Simulation summary

Within r2SCAN+U, double perovskite MnMgLa₂O₆ is found to have a maximum on-site magnetic moment of 2.57 μ_B, a saturation magnetization of 0.00 T and an energy of the lowest non-ferromagnetic order relative to the ferromagnetic state of -3 meV per magnetic atom.
HfRh₂Si [Fm-3m, cubic] was studied in r2SCAN, where its total magnetic moment per atom equals 0.00 μB per atom.
Within r2SCAN, with independent particles, Ru₅Sc₂B₄ [Pbam, orthorhombic] is found to have a k_film(365 nm) of 2.92 and a 365 nm refractive index (RI) of the film of 3.49.
Within r2SCAN+rVV10, a (010)-oriented surface of NbTe₅ [Cmcm, orthorhombic] is found to have a WF of 4.24 eV.
Within r2SCAN, a (001)-oriented surface of AuRhLa₂ [P2₁/m, monoclinic] is found to have a γ_surf of 0.91 J m-2.
Within r2SCAN+rVV10, Zn₃Hf [Cmcm, orthorhombic] (spin-restricted) is found to have a volumetric mass density of 10.03 g/cc, a cohesive energy E_c of 3.18 eV/atom and a N(E_F) of 0.339 per eV per atom.
Mg₂CaF₆ [P-31m, trigonal] (temperature: 300) was studied in r2SCAN, where its lattice thermal conductivity along the most conductive direction at 300 K (BTE, r2SCAN) equals 9.56 W/(m·K), its average lattice thermal conductivity κ_L at 300 K without isotope scattering (Boltzmann transport equation, r2SCAN) equals 8.54 W/(m·K), its proportion of heat-carrying phonon scattering due to four-phonon interactions in an r2SCAN BTE calculation at 300 K equals 6.9 %, its phonon mean free path at 50% cumulative lattice thermal conductivity at 300 K (BTE, r2SCAN) equals 20.0 nm, its phononic thermal conductivity κ_ph parallel to the crystallographic a axis at 300 K from the BTE at the r2SCAN level equals 9.56 W/(m·K) and its b-axis lattice thermal conductivity at 300 K from the Boltzmann transport equation with r2SCAN equals 9.56 W/(m·K).
rock salt MgS [Fm-3m, cubic] (temperature: 300) was studied in HSE06, where its lattice part of the thermal conductivity parallel to c at 300 K (Boltzmann transport theory, HSE06 hybrid DFT) equals 15.71 W/(m·K) and its increase in lattice thermal conductivity on isotopic purification at 300 K (HSE06) equals 4.56 %.
HfLa₄N₅ [I4, tetragonal] was studied in r2SCAN, where its total magnetic moment per atom equals 0.00 μB per atom.
MoSc₂O₆ [P4₂/mnm, tetragonal] was studied in r2SCAN, harmonic, where its r2SCAN frequency of the lowest optical mode at Γ (negative values denote imaginary frequencies) equals 43 1/cm, its r2SCAN frequency of the highest-lying Γ phonon before the LO-TO correction equals 831 1/cm, its lowest phonon frequency at cell-doubling wave vectors from r2SCAN (negative values denote imaginary modes) equals 22 1/cm, its largest-magnitude imaginary frequency in the r2SCAN phonon spectrum (shown as negative, 0 if none) equals 0 1/cm, its maximum phonon frequency (r2SCAN) equals 831 1/cm and its centre of gravity of the r²SCAN vibrational density of states equals 372 1/cm.
AlSr₃Li [Cmcm, orthorhombic] was studied in r2SCAN+rVV10, where its average interband ε_2 from 800 to 2500 nm equals 25.6, its volume-normalized absorption cross-section of a small spherical particle in water, averaged over λ = 700–1350 nm equals 8.4 μm² per μm³ and its volume-normalized absorption cross-section of a small spherical particle in water, averaged over λ = 400–700 nm equals 38.4 μm² per μm³.
CeSr₂O₄ [Pbam, orthorhombic] was studied in r2SCAN, where its shear modulus of elasticity equals 50 GPa and its Young's modulus equals 129 GPa.
OsLa₃Si₂ [Pnma, orthorhombic] was studied in linear response in PBEsol, where its electron-phonon coupling constant λ equals 1.04.
Within r2SCAN, GaRh₄Ge₃ [R3, rhombohedral] is found to have a current spin polarisation (positive for majority spin) of 0.00 %, a smallest unscreened plasma frequency for any polarisation direction of 2.92 eV, a maximum directional plasma frequency ω_p,max of 2.96 eV, a ρλ product of 16.6 10⁻¹⁶ Ω m², a resistivity–mean free path product along the most favorable axis of 16.2 10⁻¹⁶ Ω m² and a (ρλ)_max (worst axis) of 16.8 10⁻¹⁶ Ω m².
Al₂Zn₃Te₆ [C2, monoclinic] (temperature: 300) was studied in r2SCAN+rVV10, where its c-axis phonon thermal conductivity κ_ph at T = 300 K (Boltzmann transport equation, r²SCAN meta-GGA) equals 5.87 W/(m·K).
Within r2SCAN, CuNbO3 [C2/m] is found to have a lattice thermal conductivity along the most conductive direction at 300 K (BTE, r2SCAN) of 2.62 W/(m·K).
Within r2SCAN, rutile MgF2 [P42/mnm] is found to have a cell volume per atom of 10.8 Å3/atom. When MgF2 (P42/mnm) is measured, the volume is 10.73 Å³/atom (diffraction).
Within r2SCAN, a (001)-oriented surface of W₅Ge₃ [I4/mcm, tetragonal] is found to have a γ_surf of 1.66 J m-2.
Within r2SCAN, SnCdAsP [Cc, monoclinic] is found to have a cell volume per atom of 26.9 Å3/atom.
Within HSE06, CuNa₃O₂ [P4₂/mnm, tetragonal] is found to have a theoretical energy band gap of 3.00 eV.
Within r2SCAN+rVV10, Bi₂In₅Te [Cm, monoclinic] is found to have a current spin polarisation (positive for majority spin) of 0.00 %, an RMS Fermi velocity v_F,rms of 8.62 10⁵ m/s, a smallest unscreened plasma frequency for any polarisation direction of 4.88 eV, a ρλ product of 15.5 10⁻¹⁶ Ω m², a resistivity–mean free path product along the most favorable axis of 12.8 10⁻¹⁶ Ω m² and a (ρλ)_max (worst axis) of 18.5 10⁻¹⁶ Ω m².
Within r2SCAN, InMg₂N [P6₃/mmc, hexagonal] is found to have an RMS Fermi velocity v_F,rms of 7.74 10⁵ m/s, an ω_p (E ∥ a) of 5.80 eV, an intraband plasma frequency for b-axis polarisation of 5.80 eV and an ω_p,c of 2.04 eV.
A (105)-oriented surface of In₂BiTe₃ [Immm, orthorhombic] was studied in r2SCAN+rVV10, where its γ_surf equals 0.38 J m-2.
Within r2SCAN, from the optical spectrum, Au₃LaSi₂ [C2/m, monoclinic] is found to have a free-carrier plasma frequency ω_p of 3.62 eV.